- NbSiC2 (space group P3m1), P3m1 order with 38% unlike pairs: PET-MAD-S 1.6 (machine-learned potential) volume 12 Å³/atom
- protoenstatite (magnesium metasilicate), -4.5% biaxial strain in the (010) plane: MACE-MPA-0 (machine-learned potential) volume 11 Å³/atom; vs measured: unstrained MgSiO3 (Pbcn): volume 11.19 Å³/atom (diffraction)
- ZrTi3O8 (space group C222), -0.8% uniaxial strain along [001]: GFN1-xTB (tight binding) volume 11 Å³/atom
- Ba2ZrTiO6 (space group Fm-3m), +1% uniaxial strain along [001]: LDA volume 13 Å³/atom
- CsLuSeTe (space group Pmm2, #25): GGA-PBE volume 47 Å³/atom
- WTiSTe3 (space group P3m1): rev-vdW-DF2 volume 24 Å³/atom
- YGaPSb (space group Pmm2, #25): PET-OMAD-S (machine-learned potential) volume 29 Å³/atom
- ordered Ge0.75Si0.25O2 (space group Cmmm, #65): MACE-MPA-0 (machine-learned potential) volume 9 Å³/atom
- Ag2MnInF7 (space group Imma, #74): PBE+U volume 16 Å³/atom
- ordered In0.75Al0.25N (space group Pc, #7), +2% biaxial strain in the (001) plane: GFN1-xTB (tight binding) volume 16 Å³/atom
- Ba4BiSb (space group Cmcm, #63): GGA-PBE volume 45 Å³/atom
- In2GaPAs2 (space group Imm2, #44): GGA-PBE volume 27 Å³/atom